DFT results

## orthorhombic CaTi₂O₄ (#63), +1.6% [010] uniaxial strain
r²SCAN results
calculated electronic band gap: 0.00 eV

## cubic LiNiGa₂ (#225), same cell size and shape as LiPtGa₂
GGA-PBE results
lowest Γ-point phonon frequency excluding acoustic modes (imaginary reported as negative): 102.6 cm^-1

## trigonal Re₂Cr (#164), biaxially strained by +1.2% in the (10-10) plane
GGA-PBE results
cell length c: 6.640 angstrom
crystallographic density D_x: 16.45 g/cm3
average distance from each atom to its closest neighbor: 2.670 angstrom
shortest center-to-vertex distance in the Cr coordination polyhedron: 2.670 angstrom
longest Cr–neighbour distance in the first coordination sphere: 2.761 angstrom
ε_⊥ (normal to the (10-10) plane): -1.070 %

## CdH2O2 (P-3m1), +3% uniaxial strain along [11-20]
rev-vdW-DF2 results
electron band mass: 0.31 m₀

## trigonal Al₈Te₄Se₃S (#156), -3.6% biaxial (0001) strain at constant perpendicular cell length
r2SCAN+D3(BJ) results
harmonic mean of the directional hole effective masses: 0.321 m₀
elastic strain energy: 27.38 meV/atom
mean in-plane normal stress in the tension-positive convention: -4.748 GPa

## monoclinic ThTi₂O₆ (#15), -0.5% [010] uniaxial strain
r²SCAN results
static dielectric constant ε_0: 33.7

## Hf2ZrTiN4Br4, sheet
HSE results
calculated electronic band gap: 2.52 eV

## hexagonal Ti₃ReS₈ (#187)
PBE+D3(BJ) results
net magnetization: 0.01 μ_B/atom

## tetragonal Ca₂BiVO₆ (#87)
GGA-PBE results
harmonic mean of the directional hole effective masses: 0.317 m₀

## monoclinic SnPtS₄ (#10), +2% biaxial (001) strain at constant perpendicular cell length
PBE+D3(BJ) results
electron band mass: 0.51 m₀

## orthorhombic Zr₄O₇Te (#25), -2.4% [010] uniaxial strain
GGA-PBEsol results
atomic volume: 13.9 Å3/atom

## orthorhombic SnSiO₄ (#30)
SevenNet-0 (machine-learned potential) results
remark: doubtful: it relaxed to a cell whose proportions differ from the given one's by over 8%
isotropic shear modulus μ (Hill approximation): 58.61 GPa
Young's modulus (Voigt–Reuss–Hill average): 152.5 GPa
isotropic Poisson ratio (VRH): 0.301
longitudinal sound velocity v_l (polycrystalline): 6.138 km s⁻¹
transverse sound velocity v_t of the polycrystalline aggregate: 3.273 km s⁻¹
Debye temperature from elastic wave velocities: 494.6 K

## WTe₂, atomically thin sheet
PET-OMAD-S (machine-learned potential) results
remark: without LO-TO splitting
highest-frequency Γ mode without LO–TO splitting: 244 cm^-1

## rhombohedral Li₂BiNbO₆ (#148)
GGA-PBEsol results
remark: doubtful: it includes the strain energy of another functional's geometry
enthalpy of formation: -1.96 eV/atom

## Ge2TiSbTe5 (P3m1)
rev-vdW-DF2 results
net magnetization: 0.11 μ_B/atom

## tetragonal Sc₂PI₃ (#123)
BLYP results
remark: without LO-TO splitting
highest-frequency Γ mode without LO–TO splitting: 234 cm^-1

## trigonal Mg₂Hg₄S₅Se (#156)
GGA-PBE results
crystallographic density D_x: 5.736 g/cm3
average distance from each atom to its closest neighbor: 2.545 angstrom
cell parameter a: 4.216 angstrom
cell length c: 20.50 angstrom
average Hg-site bond length (4 nearest neighbors): 2.600 angstrom

## orthorhombic InAl₃P₃As (#25)
DFT-LDA results
remark: doubtful: it includes the strain energy of another functional's geometry
enthalpy of formation: -0.46 eV/atom

## orthorhombic HfTiSi₂O₈ (#47), biaxially strained by -4.5% in the (010) plane
r2SCANh results
calculated min. direct gap: 2.662 eV

## orthorhombic Fe₅Ir₇B₃ (#51)
GGA-PBE results
net magnetization: 0.00 μ_B/atom

## rhombohedral Al₂PSb (#166)
revPBE+D3(BJ) results
enthalpy of formation: -0.17 eV/atom

## cubic SrHfO₃, external pressure of 3 GPa
GW (G0W0 from PBE) results
calculated min. direct gap: 5.850 eV
measured: SrHfO3 (Pnma): band gap 6.1 eV (film, spectroscopic ellipsometry)

## tetragonal La₄MnFe₃Si₄ (#115)
GGA-PBEsol results
DOS within ~0.4 eV of E_F: 0.931 states/eV per atom
spin polarization P close to the Fermi level: -18.82 %
maximum local spin moment: 1.300 Bohr magnetons

## GeSi7 (P-4m2)
GFN1-xTB (tight binding) results
Debye temperature from elastic wave velocities: 496.9 K